DFT results

tetragonal Ca6SnN2Se (P4/mmm) by DFT-HSE06 -> V/N 22.5 Å3/atom
cubic HgGa2O4 (Fd-3m), temperature: 300 by PET-OMAD, anharmonic (SCPH), static frequency at 300 K, on a structure that the potential relaxed and DFT didn't -> static ω(Γ) of the lowest optical branch at T = 300 K (SCPH, MLIP) 79 1/cm
rhombohedral Sr2BiSbO6 (R-3) by DFT-r2SCAN -> V/N 14.8 Å3/atom
chalcopyrite ZnSiP2 (I-42d), temperature: 300, carriers: electrons, doping: 19 by derived from HSE06 and from r²SCAN's bands with HSE06's correction to the gap (with spin-orbit coupling) -> theoretical SOC-corrected band gap 1.96 eV [measured: band gap 2.07 eV (experimental pseudodirect gap quoted from Landolt-Börnstein)]
rhombohedral CaAl2O(BO3)2 (R32) by DFT-PBEsol -> V/N 13.1 Å3/atom
monoclinic LiSrGaN2 (P2/m) by DD-r²SCANH with spin-orbit coupling -> DD-r²SCANH Eg(min. direct) − Eg(fundamental) 0.00 eV
rhombohedral ordered InTe0.5S0.5 (R-3m) by DFT-r2SCAN -> magnetic moment per atom 0.00 μ_B/atom
orthorhombic YOsH3 (Cmcm) by DFT-PBEsol -> magnetic moment per atom 0.00 μ_B/atom
rhombohedral KPaF6 (R-3) by DFT-HSE06 -> theoretical band gap 6.69 eV
tetragonal ThSbSe (P4/nmm) by DFT-r2SCAN -> electron-phonon resistivity at 300 K along the direction of highest conductivity 14.39 μΩ-cm, ρ_max/ρ_min over crystal directions 18.28, ρph(77 K) from Ziman's formula with r2SCAN 4.10 μΩ-cm, r2SCAN phonon-limited TCR at 300 K 0.35 % per K, Drude relaxation time at 300 K (r2SCAN) 11.7 fs, r2SCAN plasma frequency 4.47 eV
orthorhombic Sr2YH7 (Imm2) by r²SCAN+rVV10, averaged at 300 K -> direction-averaged hole mass 0.31 m_e
BaLaNi2P2 (P63/mmc) by DFT-r2SCAN -> density ρ 6.12 g/cm³, signed distance to the hull of all other phases (positive above) 63 meV atom⁻¹, atomization energy per atom 4.76 eV/atom, Fermi-level density of states 0.29 per eV per atom